ZnO in #216; GGA-PBE; calculated Eg: 0.66 eV; vs expt.: band gap 3.27 eV (zinc blende)
KNaF2 in R-3m; GGA-PBE; calculated Eg: 5.92 eV
HfSnSe₂Te₂, free-standing 2D crystal, biaxial in-plane strain ε = -3%; DFT-LDA; calculated Eg: 0.00 eV
SnPtS₄ in #10, -2.25% equibiaxial strain in (001), other strain components zero; GW (G₀W₀@PBE); calculated Eg: 1.36 eV
AlTaO₄ in #36, ε_[001] = +3%, uniaxial; PBEsol0; calculated Eg: 5.84 eV
NaBCl₄ in #63; r²SCAN+D3(BJ); calculated Eg: 6.33 eV
Ti₃GeO₈ in #156; PBE0; calculated Eg: 5.84 eV
ordered GaP₀.₇₅Sb₀.₂₅ in #38; B3PW91; calculated Eg: 1.14 eV
AuO₂ in #69, under biaxial strain of +1.5% in the (001) plane; LAK; calculated Eg: 0.00 eV
AlB₃N₃P in #8, ε_[001] = -1%, uniaxial; PBE+D3(BJ); calculated Eg: 0.00 eV
VNiI₂F in #12; GGA-PBEsol; calculated Eg: 0.00 eV
AlP in #187; rev-vdW-DF2; calculated Eg: 0.00 eV; vs expt.: AlP (F-43m): band gap 2.45 eV (300 K, indirect absorption edge)
Pb2Si6CGe7 in P3m1, at 1.5 GPa; GGA-PBEsol; calculated Eg: 0.00 eV
ilmenite-type MgGeO₃ in #148; r²SCAN+D3(BJ); calculated Eg: 4.96 eV; vs expt.: MgGeO3 (Pbca): optical gap 5.68 eV (polycrystal, 295 K, diffuse reflectance)
ordered Ta₀.₅Nb₀.₅C in #174; DFT-LDA; calculated Eg: 0.00 eV
rutile-type RuO₂, under biaxial strain of -2.4% in the (001) plane; r2SCAN meta-GGA; calculated Eg: 0.00 eV; vs expt.: unstrained RuO2 (P42/mnm): band gap 0 eV (a metal, no gap)
stibnite-type Bi₂S₃; HSE06 hybrid DFT; calculated Eg: 2.02 eV; vs expt.: band gap 1.3 eV (orthorhombic)
ordered Ta₁.₅Nb₀.₅O₅ in #6, under biaxial strain of -1.2% in the (001) plane; PBE0@PBE; calculated Eg: 4.65 eV
Sc2Se3 in Pnma, +2% biaxial strain in the (100) plane, other dimensions held; PBE0; calculated Eg: 1.84 eV; vs expt.: unstrained Sc2Se3 (Fddd): band gap 2.13 eV
CoCuAl₂ in #123, 2 GPa; GGA-PBEsol; calculated Eg: 0.00 eV
YSc2InN4 in I4/mmm, -2.4% uniaxial strain along [110]; HSE06 hybrid DFT; calculated Eg: 1.56 eV
ordered Hf₀.₅Zr₀.₅O₂ in #7, ε_[010] = +0.8%, uniaxial; GGA-PBE; calculated Eg: 3.99 eV
SnPbSeTe in #31; HSE06@PBE; calculated Eg: 0.86 eV
ScAl₃O₆ in #155, R32 ordering, 50% unlike pairs; GGA-PBEsol; calculated Eg: 4.65 eV
Ni₃Zn₃Ge₂ in #25, sheared by +3.38% between the [001] and [010] axes; LDA+SOC; calculated Eg: 0.00 eV
SrPbZr₂O₆ in #25, with the lattice vectors of BaPbZr₂O₆; GGA-PBEsol; calculated Eg: 3.30 eV
GaAl₄As₄P in #160; rSCAN; calculated Eg: 1.69 eV
trigonal Te in P3221; GW (G₀W₀@LDA); calculated Eg: 0.43 eV; vs expt.: band gap 0.33 eV (298 K)
Mg₂ZnCdO₄ in #115, ε_[110] = +2%, uniaxial; PBE+D3; calculated Eg: 1.44 eV
Pb₂ZrTiO₆ in #99; PBEsol0 (remark: doubtful: the step to a band edge, which was taken from another method's bands, may not hold here); calculated Eg: 4.08 eV
Al₂NP in #187; B3PW91; calculated Eg: 1.74 eV
LuRu3B2 in P6/mmm, +3% biaxial strain in the (0001) plane; DFT-LDA; calculated Eg: 0.00 eV; vs expt.: unstrained LuRu3B2 (P6/mmm): band gap 0 eV (a metal, no gap)